First-principles data

Formula, Symmetry, Case, Method, Result, experimental value
Zr4N, Pm-3m, "C substituting for N, 1 in 8", DFT (r2SCAN), "unit cell dimension a 4.573 Å; ⟨dNN⟩ (dopant site, 6-fold coordination) 2.307 Å; per-atom volume change ΔV/V0 0.585 %", -
Y3Sc2In2N7, "Imm2, No. 44", "Sn substituting for In (SnIn) (site 2 of 2), 1 in every 4 substituted", DFT (r2SCAN), "unit cell dimension a 3.320 Å; lattice parameter b 4.756 Å; c-axis length 23.20 Å; ⟨dNN⟩ (dopant site, 6-fold coordination) 2.250 Å; per-atom volume change ΔV/V0 -0.612 %", -
CrIr2, "P-62m, No. 189", -, DFT (PBEsol), unit cell dimension a 7.137 Å; c-axis length 2.685 Å; mass density 18.36 g/cm^3; mean nearest-neighbour distance 2.538 Å; min. internuclear distance 2.513 Å, -
ScRh3Si7, "R-3c, No. 167", "Sn substituting for Si (SnSi) (9-fold site), 1 in every 28 substituted", DFT (r2SCAN), "unit cell dimension a 7.577 Å; c-axis length 19.67 Å; ⟨dNN⟩ (dopant site, 9-fold coordination) 2.708 Å; per-atom volume change ΔV/V0 1.533 %", -
Ta2MoS5Se, -, sheet, DFT (r2SCAN), unit cell dimension a 5.751 Å; lattice parameter b 9.949 Å; thickness d from the bottommost to the topmost atom 3.257 Å, -
AuAgSn4, "P1, No. 1", -, DFT (PBEsol), unit cell dimension a 9.010 Å; lattice parameter b 9.476 Å; c-axis length 9.411 Å, -
chalcopyrite CuAlS2, -, "Se substituting for Cu (SeCu), 1 in every 8 substituted", DFT (r2SCAN), "unit cell dimension a 5.375 Å; c-axis length 10.41 Å; ⟨dNN⟩ (dopant site, 4-fold coordination) 2.569 Å; per-atom volume change ΔV/V0 2.381 %", -
Sr2PdZn3Ga4, "C222, No. 21", "Sn substituting for Zn (SnZn) (5-fold site), 1 in every 9 substituted", DFT (PBEsol), "unit cell dimension a 6.200 Å; lattice parameter b 6.190 Å; c-axis length 10.49 Å; ⟨dNN⟩ (dopant site, 5-fold coordination) 2.787 Å; per-atom volume change ΔV/V0 1.972 %", -
Ga2Te5, "I4/m, No. 87", "Ge substituting for Te (GeTe) (4-fold site), 1 in every 20 substituted", hybrid DFT (HSE06), "unit cell dimension a 8.091 Å; c-axis length 6.894 Å; ⟨dNN⟩ (dopant site, 4-fold coordination) 2.979 Å; per-atom volume change ΔV/V0 -1.156 %", -
RhTe6Br3, "R-3c, No. 167", -, r2SCAN+D3(BJ), unit cell dimension a 14.78 Å; c-axis length 9.817 Å, "a = 14.619 Å (single crystal, 293 K, single-crystal X-ray diffraction)"
ZrNb3CN3, "P3m1, No. 156", "P substituting for N (PN) (site 1 of 3), 1 in every 12 substituted", DFT (r2SCAN), "unit cell dimension a 3.089 Å; c-axis length 11.10 Å; ⟨dNN⟩ (dopant site, 6-fold coordination) 2.383 Å; per-atom volume change ΔV/V0 3.222 %", -
Ga2AsSb, P1, "P substituting for Sb (site 3 of 4), 1 in 8", DFT (r2SCAN), "unit cell dimension a 4.150 Å; lattice parameter b 7.164 Å; c-axis length 14.35 Å; ⟨dNN⟩ (dopant site, 4-fold coordination) 2.424 Å; per-atom volume change ΔV/V0 -2.153 %", -
Ni6In2SnSb, Pmm2, -, DFT (r2SCAN), unit cell dimension a 4.154 Å; lattice parameter b 5.144 Å; c-axis length 7.195 Å, -
NbCoSi, "P4/nmm, No. 129", "In substituting for Si (InSi), 1 in every 8 substituted", DFT (r2SCAN), "unit cell dimension a 3.637 Å; c-axis length 6.245 Å; ⟨dNN⟩ (dopant site, 4-fold coordination) 2.493 Å; per-atom volume change ΔV/V0 3.114 %", -
K2NaFeO3, Cmme, "Br substituting for O (next to 1 Fe), 1 in 12", hybrid DFT (HSE06), unit cell dimension a 6.249 Å; lattice parameter b 11.26 Å; c-axis length 7.008 Å; average distance from the dopant atom to the nearest neighboring atom 2.724 Å; per-atom volume change ΔV/V0 7.555 %, -
TiCo3Al2, "P4/mmm, No. 123", -, DFT (PBEsol), unit cell dimension a 2.902 Å; c-axis length 8.427 Å; mass density 6.519 g/cm^3; mean nearest-neighbour distance 2.476 Å; min. internuclear distance 2.468 Å, -
HfCr6P4, "P-6m2, No. 187", -, DFT (r2SCAN), unit cell dimension a 7.026 Å; c-axis length 3.159 Å, -
Nb3B4, "C2/m, No. 12", "Cd substituting for Nb (CdNb) (7-fold site), 1 in every 15 substituted", DFT (r2SCAN), "unit cell dimension a 4.570 Å; lattice parameter b 14.16 Å; c-axis length 3.131 Å; ⟨dNN⟩ (dopant site, 7-fold coordination) 2.511 Å; per-atom volume change ΔV/V0 0.747 %", -
Ir4Co, -, "slab cut parallel to the (0001) plane, slab thickness ca. 11 Å, Miller indices {111} referred to the underlying cubic lattice", DFT (PBEsol), unit cell dimension a 2.683 Å; mean nearest-neighbour distance 2.609 Å; thickness d from the bottommost to the topmost atom 8.457 Å, -
ordered Ba0.5Sr0.5, "I41/amd, No. 141", -, DFT (r2SCAN), unit cell dimension a 9.866 Å; c-axis length 9.838 Å; mass density 3.121 g/cm^3; mean nearest-neighbour distance 4.268 Å; min. internuclear distance 4.268 Å, -
ZrSiS, "P4/nmm, No. 129", "As substituting for Si (AsSi), 1 in every 8 substituted", DFT (r2SCAN), "unit cell dimension a 3.571 Å; c-axis length 8.088 Å; ⟨dNN⟩ (dopant site, 8-fold coordination) 2.703 Å; per-atom volume change ΔV/V0 0.518 %", -
Zr2Rh3Si, "R-3m, No. 166", -, DFT (r2SCAN), unit cell dimension a 5.322 Å; c-axis length 11.65 Å, -
Ca2Zn2In, "P4/mbm, No. 127", -, DFT (r2SCAN), unit cell dimension a 7.645 Å; c-axis length 4.159 Å, -
Fe3S8, "R-3, No. 148", -, DFT (PBEsol), unit cell dimension a 7.661 Å; c-axis length 9.265 Å, -